HSE06@PBE predicts that rock-salt ZnO has a calculated band gap E_g of 2.76 eV. Experiment gives ZnO (P63mc) a band gap of 3.4 eV (0 K).
HSE06@PBE gives ferroelectric TaLiO3 (space group R3c) a calculated band gap E_g of 5.58 eV. Experiment gives TaLiO3 (R3c) a band gap of 4.6 eV.
PBE0@PBE predicts that S (space group C2) has a calculated band gap E_g of 3.45 eV. Measurements on S (Fddd) find a band gap of 2.6 eV (300 K).
HSEsol predicts that an ultrathin sheet of Sb2OTe2 (space group C2/m) (2 layers) has a calculated band gap E_g of 0.78 eV.
GGA-PBE predicts that the (11-20) surface plane of ZnSiP2 (space group P3m1) (3.8 Å film) has a calculated band gap E_g of 1.54 eV. Experimentally, ZnSiP2 (chalcopyrite, I-42d) has a band gap of 2.1 eV (earlier experiments on single crystals).
r²SCAN predicts that a (100) film of Nb2Mo3 (about 13 Å thick ({211} on the underlying cubic axes), with Re for the outermost Mo) has a calculated band gap E_g of 0.00 eV.
HSE06+D3(BJ) gives ZnGeN2 (space group R-3m) a calculated band gap E_g of 2.06 eV. In experiments on ZnGeN2 (Pna21), the band gap is 3.3 eV (approximate value).
HSE06@PBE gives an ultrathin sheet of Sb4Se3Te3 (space group Pm) (2 layers) a calculated band gap E_g of 0.75 eV. Measurements on bulk Sb2Se1.5Te1.5 (alloy) find an optical gap of 0.09 eV (optical properties).
PBE0@PBE gives the (100) surface of cristobalite-type AlPO4 (space group I-4) (7.6 Å film) a calculated band gap E_g of 6.25 eV. Measurements on bulk AlPO4 (phase not stated) find an optical gap of 8.1 eV.
DFT-LDA predicts that GaIn3Te4 (space group Pm) has a calculated band gap E_g of 0.15 eV.
r²SCAN gives the (110) surface of ThSi2 (space group I41/amd) (7.2 Å film) a calculated band gap E_g of 0.00 eV. Experimentally, bulk ThSi2 (ThSi2 type (tI12), I41/amd) has a band gap of 0 eV (a metal, no gap).
HSE06@PBE predicts that the (10-10) surface plane of AlInO3 (space group P63/mmc) (8.5 Å film) has a calculated band gap E_g of 3.03 eV.
vdW-DF-C09 gives the (001) surface plane of rock-salt CsCl (space group Fm-3m) (3.4 Å film) (remark: doubtful) a calculated band gap E_g of 5.29 eV. Measurements on bulk CsCl (Pm-3m) find a band gap of 8.3 eV.
GGA-PBE gives a (10-10) film of MgO (about 12 Å thick, with Ni for the outermost Mg) a calculated band gap E_g of 0.00 eV.
PBE0@PBE predicts that zinc-blende GaN (space group F-43m) has a calculated band gap E_g of 3.67 eV. Experimentally, GaN (F-43m) has a band gap of 3.3 eV (zincblende, low temperature).
PBE+D3(BJ) gives an ultrathin sheet of tolbachite (CuCl2) (space group C2/m) (1 layer) a calculated band gap E_g of 0.24 eV.
HSE predicts that Zn2CaP2 (space group P-3m1) has a calculated band gap E_g of 1.52 eV.
GGA-PBEsol gives the (100) surface plane of NiPtTi2Si2 (space group Pmn21) (7.4 Å film) a calculated band gap E_g of 0.00 eV.
r²SCAN predicts that Al4Ni3Pt (space group Cmmm) has a calculated band gap E_g of 0.00 eV.
DFT-LDA gives the (11-20) surface plane of AlGa2N3 (space group P3m1) (7.9 Å film) a calculated band gap E_g of 1.71 eV. Measurements on AlGa2N3 (alloy, P63mc) find a band gap of 4.09 eV (film, photoluminescence peak).
PBE0@PBE predicts that the (11-20) surface plane of ZnCdSSe (space group R3m) (8.1 Å film) has a calculated band gap E_g of 3.47 eV. In the lab, Cd0.5Zn0.5S0.5Se0.5 (wurtzite, P63mc) shows a band gap of 2.45 eV (film, 300 K, optical transmission).
GGA-PBE predicts that a sheet of Bi2Te3 (space group R-3m) (1 layer) has a calculated band gap E_g of 1.07 eV. Experimentally, Bi2Te3 (rhombohedral tetradymite, R-3m) has a band gap of 0.14 eV (film, 10 layers, 300 K, ARPES).
LDA (VWN) gives an ultrathin sheet of 3R-MoS2 (2 layers) a calculated band gap E_g of 1.14 eV.
HSE03 predicts that the (11-20) surface plane of ZnHgSeTe (space group P3m1) (10.8 Å film) has a calculated band gap E_g of 1.42 eV.